Calculated properties

compound, space group, system, theory, remark, result, measured
SnCdSSe, -, sheet, PBEsol, -, EA 3.74 eV, -
Ti2TaNbO8, Pm, "+2.4% biaxial strain in the (100) plane, other dimensions held", PBE, doubtful, density of states N(E) averaged over approximately E_F ± 0.4 eV 0.515 states/eV per atom, -
trigonal S1 Se3 Zr2, P3m1, -, GFN1-xTB (tight binding), doubtful: it relaxed to a cell whose proportions differ from the given one's by over 8%; without LO-TO splitting, highest-frequency Γ mode without LO–TO splitting 251 cm-1, -
tetragonal Al2 Ga3 In1 P6, P-4m2, -3% biaxial (110) strain at constant perpendicular cell length, PBE+D3(BJ), -, calculated band-gap energy 1.24 eV, -
C11b NbSi2, I4/mmm, -, PBE, -, cell volume per atom 14.8 A^3/atom, NbSi2 (P6222): volume = 14.60 Å³/atom (diffraction)
Al2NP, P3m1, -3% biaxial strain in the (0001) plane, PBE, -, calculated band-gap energy 0.00 eV, -
CuMnO2, P-1, at 5 GPa, PBEsol, doubtful: the gap is so narrow that the bands may be inverted, CBM effective mass 0.78 m_0, -
vacancy-ordered double perovskite Cs2SnCl6, Fm-3m, +1.5% biaxial strain in the (001) plane, PBEsol, -, elastic strain energy 0.672 meV per atom; mean in-plane stress (negative in compression) 0.245 GPa, -